First-principles data

3R-gallium(II) selenide, Li at the Se position (site 2 of 2), 1-in-14 replacement by HSE06+D3(BJ) => computed largest Eg near the Fermi energy 0.901 eV, computed gap between the highest occupied and lowest unoccupied levels 0.000 eV; vs expt.: undoped GaSe (R3m): band gap 2.1 eV (Photoluminescence)
MgAg2SnSe4 (space group I-4), Pb substituting for Ag (site 2 of 2), 1 in 8 by HSE06 hybrid DFT => computed largest Eg near the Fermi energy 0.949 eV, computed gap between the highest occupied and lowest unoccupied levels 0.000 eV
Th3P4-type trizirconium tetranitride, Mg at the Zr position, 1-in-12 replacement by TASK => computed largest Eg near the Fermi energy 1.613 eV, computed gap between the highest occupied and lowest unoccupied levels 0.000 eV; vs expt.: undoped Zr3N4 (cubic Th3P4 type, I-43d): band gap 1.6 eV (direct; spectroscopy combined with theory, soft X-ray spectroscopy)
2H-CuAlO2 (space group P63/mmc), Pt substituting for Cu, 1 in 8 by BLYP+U => computed largest Eg near the Fermi energy 1.373 eV, computed gap between the highest occupied and lowest unoccupied levels 0.000 eV